{"formula": "orthorhombic Al2 Au1 Zr1", "sg": "Cmcm", "case": "(0 1 0) surface plane, 15.3 Å thick", "xc": "r2SCAN", "work function [eV]": 3.7}
{"formula": "alpha-UO3", "sg": "P-3m1", "case": "N substituting for O (2-fold site), 1 in 27", "observed": "UO3 (P-3m1): band gap = 2.26 eV (film, UV-vis spectroscopy)", "xc": "r2SCAN", "computed widest gap near the Fermi level [eV]": 1.203, "computed gap between filled and empty levels [eV]": 0.000}